First-principles data

monoclinic Fe6CoPtNi4 [Cm] | r2SCAN | a-axis length: 10.82 angstrom | cell parameter along the b axis: 3.647 angstrom | unit cell dimension c: 7.968 angstrom
NpSeO5 [P21/m] | rVV10 | a-axis length: 4.266 angstrom | cell parameter along the b axis: 9.363 angstrom | unit cell dimension c: 5.335 angstrom | D_calc: 6.180 g/cm3 | mean distance to the closest neighbouring atom: 1.773 angstrom | lattice angle β of the conventional cell: 92.96 ° [observed: a = 4.25, b = 9.222, c = 5.384 Å (single crystal, 296 K, single-crystal X-ray diffraction, on the paper's own axes)]